DFT results

| Crystal | Space group | Case | Functional | Remark | Result | observed |
|---|---|---|---|---|---|---|
| VNi2Al3 | P4/mmm | (110) surface, 7.8 Å film | rMS-RPBEl | - | electronic DOS in a window of about ±0.2 eV centered on the Fermi energy 0.619 states/eV per atom | - |
| yttrium scandium aluminum nitride YSc3Al4N8 | Cm | - | DSH | - | calculated maximum gap around the Fermi energy 2.369 eV; calculated ε(lowest unoccupied) − ε(highest occupied) 2.369 eV | - |
| Y4SnC2Bi (11-20) surface | P-6m2 | 5.4 Å thin film | HSE06 hybrid DFT | doubtful: it includes the strain energy of another functional's geometry | surface energy per unit area 1.3 J/m2 | - |
| Cu6Se3SCl4 | R3 | - | v2-sregTM | - | electronic DOS in a window of about ±0.4 eV centered on the Fermi energy 0.856 states/eV per atom | - |
| ordered Mg0.5Cd0.25Zn0.25O (11-20) surface | P3m1 | 5.0 Å thin film | r2SCAN meta-GGA | - | surface energy per unit area 1.2 J/m2 | - |
| Y3FeAg | P21/m | (010) surface, 3.8 Å film | DFT (PBEsol) | - | work function φ 2.9 eV | - |
| TiVRhGa intermetallic | F-43m | (110) face, 6.5 Å thin film | MACE-MPA-0 (machine-learned potential) | - | surface energy per unit area 1.8 J/m2 | - |
| ordered Sr0.375Ca0.625 | Cmmm | Y incorporated on the Sr sublattice (next to 10 Ca and 2 Sr), doped with 8.33% yttrium | r2SCAN+rVV10 | - | electronic DOS in a window of about ±0.4 eV centered on the Fermi energy 1.162 states/eV per atom | - |
| ordered AgTe0.5S0.5 | Cmc2_1 | - | r2SCAN meta-GGA | - | volume per atom 25 A^3/atom | - |
| ordered CdS0.2Se0.2Te0.6 | R3m | - | SCAN+rVV10 | doubtful: it includes the strain energy of another functional's geometry | formation energy from the elements -0.5 eV/atom | - |
| MgGa2SiN4 (100) surface | I-42m | 9.1 Å thin film | HSE06 hybrid DFT | - | E_vac − E_VBM 6.6 eV | - |
| NiAs-type zirconium monotelluride | - | - | HISS+SOC | - | volume per atom 23 A^3/atom | volume = 22.49 Å³/atom (diffraction) |
| Y2FeCo3 intermetallic | P6_3/mmc | (10-10) face, 8.8 Å thin film | optPBE-vdW | - | electronic DOS in a window of about ±0.2 eV centered on the Fermi energy 1.141 states/eV per atom; DOS spin polarization near EF -50.84 %; maximum atom-resolved spin moment 2.201 μB | - |
| FeCoTe4 | P2/m | sheet, 2 layers | HSE06 hybrid DFT | - | work function φ 5.0 eV | - |
| SrScSn intermetallic | P4/nmm | (100) face, 11.9 Å thin film | r2SCAN+SOC | - | electronic DOS in a window of about ±0.2 eV centered on the Fermi energy 1.315 states/eV per atom | - |
| PdNi3 | R-3m | (10-10) surface, 5.9 Å film | HSE06 hybrid DFT | - | calculated band gap 0.0 eV | - |
| ordered NbW0.8Mo0.2 (110) surface | P4/mmm | 9.1 Å thin film | vdW-DF2 | doubtful | electronic DOS in a window of about ±0.2 eV centered on the Fermi energy 0.842 states/eV per atom | - |
| PdNiF2 | R-3m | (11-20) surface, 8.6 Å film | HSE06 hybrid DFT | doubtful: it includes the strain energy of another functional's geometry | surface energy per unit area 0.2 J/m2 | - |
| NbCl2BrI | Immm | S incorporated on the Cl sublattice, 1 in every 12 substituted | r2SCAN+rVV10 | - | net spin magnetisation per cell 1 μB; maximum atom-resolved spin moment 0.493 μB | - |
| ordered Hf0.5Ti0.5Ge2 | Amm2 | - | PET-MAD-S 1.6 (machine-learned potential) | - | volume per atom 17 A^3/atom | - |
| RhPt2Zn4 intermetallic | I4/mmm | - | r2SCAN meta-GGA | - | lattice parameter a 5.809 angstrom; length of lattice vector c 6.318 angstrom | - |
| Ba2IrCu | R3m | Pt substituting for Cu, 1 in 7 | SevenNet-l3i5 (machine-learned potential) | - | substitution energy -0.8 eV | - |
| CaMg3Cu3 intermetallic | P6_3/m | (0001) face, 4.2 Å thin film | DFT (PBEsol) | - | work function φ 2.9 eV | - |
| scandium monotelluride (ScTe) | P4/nmm | (110) face, 14.1 Å thin film | DFT (PBEsol) | - | electronic DOS in a window of about ±0.2 eV centered on the Fermi energy 0.656 states/eV per atom | - |